Task: estimate the PBE result for antifluorite Na2Se.
Answer: volume per atom 26.6 Å³ per atom
Experiment gives Na2Se (Fm-3m) a volume of 26.31 Å³/atom (diffraction).

Q: What does PET-MAD-S 1.6 (machine-learned potential) give for monoclinic PbHg2SeTe2 (Cm)?
A: The volume per atom is 34.0 Å³ per atom.

Q: What does PET-MAD-S 1.6 (machine-learned potential) give for monoclinic Al3InGa2P2Sb4 (C2)?
A: The volume per atom is 26.9 Å³ per atom.

Q: What does PBE+D3 give for rhombohedral MgZnSi2O6 (R3)?
A: The volume per atom is 9.1 Å³ per atom.

Q: What does r2SCAN give for Ge2BiSbTe5 (Cm)?
A: The volume per atom is 32.9 Å³ per atom.

Task: estimate the r2SCAN result for Ge2SeTe (Cm).
Answer: volume per atom 25.8 Å³ per atom

Task: estimate the PBEsol result for orthorhombic Pd2GeSi (Pmn21).
Answer: volume per atom 15.2 Å³ per atom

Task: estimate the r2SCAN result for hexagonal-diamond Ge (P63/mmc).
Answer: volume per atom 22.8 Å³ per atom
Measurements on Ge (Fd-3m) find a volume of 22.63 Å³/atom (298 K, diffraction).

Q: What does PBEsol give for cubic GaN?
A: The volume per atom is 11.9 Å³ per atom.
In experiments on GaN (P63mc), the volume is 11.52 Å³/atom (diffraction).

Task: estimate the r2SCAN+SOC result for cubic NaTh3 (Pm-3m).
Answer: volume per atom 32.1 Å³ per atom

Q: What does SevenNet-0 (machine-learned potential) give for TaW3Mo2 (Amm2)?
A: The volume per atom is 16.4 Å³ per atom.

Task: estimate the PBEsol result for monoclinic In3AlN4 (C2/m).
Answer: volume per atom 11.5 Å³ per atom